Simulation summary

compound  symmetry  case  functional  remark  result  measured
(001) epsilon-iron monosilicide surface  -  8.8 Å slab  DFT (PBE)  doubtful: it includes the strain energy of another functional's geometry  surface energy 2.41 J/m^2  -
Mo3 S6 Se2 Ta1  No. 156  -  GFN1-xTB (tight binding)  doubtful: it relaxed to a cell whose proportions differ from the given one's by over 8%  density of states N(E) averaged over approximately E_F ± 0.4 eV 0.231 states/eV per atom  -
Al2 As3 Ga1 Mg1 Mn6  No. 187  -  PET-OMat-S (machine-learned potential)  -  enthalpy of formation -0.19 eV atom⁻¹  -
NaScZn4As4  P-1  neutral Zn vacancy (7-fold site), 30-atom cell, from the pure elements  DFT (PBEsol)  -  formation energy E_f 1.34 eV  -
(112̄0) Br2 K1 Tl1 surface  No. 164  6.8 Å slab  DFT (PBEsol)  -  mean nearest-neighbour distance 3.153 Å; distance between the top and bottom atomic planes of the slab 4.386 Å; shortest interatomic distance 3.124 Å  -
As1 Br1 Zn2  No. 160  -  PET-OMAD-S+D3(BJ) (machine-learned potential)  -  Hill shear modulus 16.27 GPa; polycrystalline Young's modulus (Hill) 43.04 GPa; C11 97.09 GPa; C12 52.90 GPa; C13 12.59 GPa; C33 50.84 GPa  -
C2 Hf1 Si1  No. 156  -  GLLB-SC  -  harmonic average of the effective mass of holes over crystal directions 1.474 mₑ  -
ordered PbHf₀.₅Ti₀.₅O₃  No. 38  -  DFT (PBE)  -  a 8.006 Å; lattice constant b 5.811 Å; c 5.982 Å  -
(112̄0) ordered TiPtGe₀.₅Si₀.₅ surface  No. 160  4.2 Å slab  r2SCAN meta-GGA  -  ionization energy 4.23 eV  -
barium orthostannate  No. 55  -  DFT (PBE)  -  volume per atom 17.3 Å^3/atom  Ba2SnO4 (I4/mmm): volume 16.17 Å³/atom (diffraction)
Al3 Ga2 In1 N6  No. 8  In_{Al}× center (site 3 of 3), calculated in a cell of 36 atoms  DFT (PBE)  -  average outward movement of the atoms coordinating the defect site 0.206 Å; maximum change in position of a host atom 0.229 Å  -
(110) 3C-gallium(III) phosphide surface  -  17.3 Å slab  DFT (PBEsol)  -  computed E_g 0.95 eV  GaP (F-43m): band gap 2.2 eV (p-type)
Pt1 Ru11  No. 25  Fe_{Ru} center (site 1 of 7), 4.55% Fe doping  DFT (PBEsol)  -  density of states N(E) averaged over approximately E_F ± 0.4 eV 0.944 states/eV per atom; spin polarization ratio near the Fermi energy 2.35 %; max. atomic spin moment m_s 2.063 μB  -
(110) ordered Hf₀.₅Zr₀.₅O₂ surface  No. 88  7.1 Å slab  HSE06@PBE  -  ionization energy 7.01 eV  -
ordered In₀.₅Ga₀.₅Se₀.₅Te₀.₅  No. 8  -  PBE+D3(BJ)  -  mean interlayer d-spacing 8.346 Å  -
NiSi  Pmmn  (110) surface, 4.4 Å film  DFT-LDA  -  surface energy 1.36 J/m^2  -